Compound; Symmetry; Method; Result; experiment
SnPbSe₂; Cm; HSE06 hybrid DFT; calculated least direct gap 1.01 eV; -
Na4O(OH)2; I4/mmm; HSE06 hybrid DFT; calculated least direct gap 3.50 eV; -
AlCuP₂Se₆; R3; HSE06 hybrid DFT; "calculated least direct gap 2.31 eV; calculated band gap with spin-orbit coupling 2.19 eV"; -
ordered Sn₀.₂₅Ge₀.₂₅Si₀.₅As; C2/m; HSE06 hybrid DFT; "calculated least direct gap 0.20 eV; calculated band gap with spin-orbit coupling 0.19 eV"; -
LaTa2O5N; Pnma; r2SCAN meta-GGA; calculated least direct gap 2.60 eV; -
B1 calcium telluride; -; HSE06 hybrid DFT; "calculated least direct gap 3.53 eV; calculated band gap with spin-orbit coupling 2.03 eV; density 4.29 g/cm³; energy above competing phases -953 meV/atom"; optical gap 4.1 eV, density 4.33 g/cm³ (B1)
Ge4Te3Se; P3m1; r2SCAN meta-GGA; calculated least direct gap 0.41 eV; -
AlNaSe₂; I4/mcm; HSE06 hybrid DFT; "calculated least direct gap 3.51 eV; calculated band gap with spin-orbit coupling 3.21 eV"; -